Computed values

With HSE06, we obtain for SrNb2O6 (strontium metaniobate) [P-31m] a calculated Eg^dir of 5.31 eV and a calculated fundamental gap including spin–orbit effects of 5.29 eV. In experiments on SrNb2O6 (P21/c), the band gap is 4.18 eV (powder, UV-vis diffuse reflectance absorption edge).

With HSE06, we obtain for YScOSe2 [Pnma] a calculated Eg^dir of 2.16 eV and a calculated fundamental gap including spin–orbit effects of 2.08 eV.